Within TPSS, Ta4WTiC6 (P3m1) (remark: doubtful: it includes the strain energy of another functional's geometry) is found to have a ΔE$_f$ of -0.63 eV/atom.
Within PET-MAD-S 1.6 (machine-learned potential), a two-dimensional crystal of FeTaSe$_4$ (+3.6% uniaxial strain along the shortest lattice vector) (remark: without LO-TO splitting) is found to have a top zone-centre optical mode of 308 cm⁻¹.
Within RPBE, cubic InP (F-43m) (uniaxial [111] strain of +2%, laterally clamped) is found to have a conduction-band effective mass of 0.03 m₀. Measurements on unstrained InP (F-43m) find an electron mass of 0.077 m_e (at Γ).
GaAlNAs (P3m1) (at the lattice parameters of GaAlNP) was studied in LDA, where its electronic density of states near the Fermi level (within about 0.2 eV) equals 0.119 states/eV per atom.
Fe$_2$Co$_4$GePb (P4/mmm) was studied in PET-OMat-S (machine-learned potential), where its atomic volume equals 12.9 Å³/atom.
Cd$_5$Zn$_2$SSe$_6$ (R3m) was studied in PBEsol, where its conduction-band effective mass equals 0.07 m₀.
W$_2$AlN$_3$ (Immm) (pressure: 8 GPa) was studied in PBEsol, where its maximum first-shell W–neighbour separation r$_{max}$ equals 2.245 angstrom and its relative volume variation equals -2.171 %.
Within PBEsol, CdZnSn$_2$O$_6$ (R3) (biaxially strained by -1.5% in the (10-10) plane) (remark: doubtful) is found to have a directional harmonic mean hole mass ⟨1/m$_h$*⟩⁻¹ of 2.947 m₀.
Sr$_3$Ti$_2$HfO$_9$ (P4/mmm) was studied in PET-OMat-S (machine-learned potential), where its atomic volume equals 12.9 Å³/atom.
YAlO$_3$ (R-3) (biaxially strained by +1.5% in the (0001) plane) was studied in PBEsol, where its calculated minimum direct energy gap equals 4.673 eV.
Within GFN1-xTB (tight binding), SiGe$_7$ (Pmm2) is found to have an atomic volume of 24.0 Å³/atom.
Mg$_3$CdZn$_2$Se$_6$ (P3m1) was studied in MACE-MPA-0+D3(BJ) (machine-learned potential), where its ΔE$_f$ equals -0.93 eV/atom.
NaMgAs (P4/nmm) (pressure: 2 GPa) was studied in GW (G0W0@LDA), where its calculated minimum direct energy gap equals 1.888 eV.
Sr$_2$HfSnO$_6$ (P4/mmm) (pressure: 2.5 GPa) was studied in MACE-MPA-0+D3(BJ) (machine-learned potential), where its atomic volume equals 13.5 Å³/atom.
Within r2SCAN, Ag2TaNbO6 (R3) (remark: doubtful: it includes the strain energy of another functional's geometry) is found to have a ΔE$_f$ of -2.12 eV/atom.
In3Na5O4 (P2) was studied in r2SCAN, where its density equals 3.898 g cm⁻³, its mean distance to the closest neighbouring atom equals 2.124 angstrom, its lattice parameter a equals 4.221 angstrom, its cell parameter along the b axis equals 7.999 angstrom, its lattice parameter c equals 6.608 angstrom and its conventional unit cell angle β equals 92.08 deg.
Within r2SCAN, NbTaCSi (R3m) is found to have an electronic density of states near the Fermi level (within about 0.2 eV) of 0.636 states/eV per atom and an average Fermi velocity of 5.129 10⁵ m/s.
Within PBEsol, MnRh (Pm-3m) is found to have a net magnetization of 2.02 μ_B/atom.
the zirconium hafnium tin telluride Zr2HfSnTe8 (No. 10) was studied in WC, where its ΔE$_f$ equals -0.66 eV/atom.
Within LDA, Mo$_4$IrPt$_2$Ag (Pmm2) is found to have an electronic density of states near the Fermi level (within about 0.2 eV) of 0.682 states/eV per atom.
PtSi (Pm-3m) was studied in PBE, where its density equals 12.70 g cm⁻³, its mean distance to the closest neighbouring atom equals 2.666 angstrom, its lattice parameter a equals 3.078 angstrom and its mean Pt-site bond distance (CN = 8) equals 2.666 angstrom. As measured, PtSi (Pnma) has a density of 12.4 g/cm³ (300 K).
Within rev-vdW-DF2, GeSb$_2$Te$_4$ (R3m) (biaxially strained by -1.5% in the (0001) plane) is found to have a calculated band-gap energy of 0.17 eV.
Within PBEsol, VLiI$_2$F (P2/m) is found to have an atomic volume of 23.4 Å³/atom.
WMoS2Te2 (P-6m2) was studied in HSE06, where its calculated band-gap energy equals 0.24 eV.
Within CHGNet 0.3.0 (machine-learned potential), Ga$_3$PAs$_2$ (I-4m2) is found to have an atomic volume of 22.6 Å³/atom.
TaPbSe2 (P-6m2) (-1% uniaxial strain along [11-20]) was studied in PBEsol, where its atomic volume equals 23.5 Å³/atom. When unstrained TaPbSe2 (P-6m2) is measured, the volume is 23.96 Å³/atom (diffraction).
Within HSE06, a sheet of SnO (+0.5% biaxial strain in its plane) is found to have an EA of 2.74 eV.
Within PET-MAD-S 1.6 (machine-learned potential), Hf$_3$Nb$_3$Al$_2$C$_4$ (P-3m1) ([0001] axis strained uniaxially by -1.5%) is found to have an atomic volume of 14.2 Å³/atom.
FeTe (Cmme) (biaxially strained by +1.2% in the (001) plane) was studied in rev-vdW-DF2, where its net magnetization equals 0.00 μ_B/atom.
CoAg$_3$ (P-6m2) (biaxially strained by -1% in the (0001) plane) was studied in PBE, where its net magnetization equals 0.44 μ_B/atom.
Within PBEsol, Li16TaNbP8O (R3) (+1.5% biaxial strain in the (0001) plane) is found to have a lattice parameter a of 7.117 angstrom, a lattice parameter c of 29.57 angstrom, a density of 2.492 g cm⁻³, a mean distance to the closest neighbouring atom of 2.347 angstrom, a minimum first-shell distance around Nb of 2.355 angstrom and a maximum first-shell Nb–neighbour separation r$_{max}$ of 2.372 angstrom.
zinc-blende TaC was studied in PBE+rVV10L, where its atomic volume equals 14.0 Å³/atom. As measured, TaC (Fm-3m) has a volume of 11.04 Å³/atom (diffraction).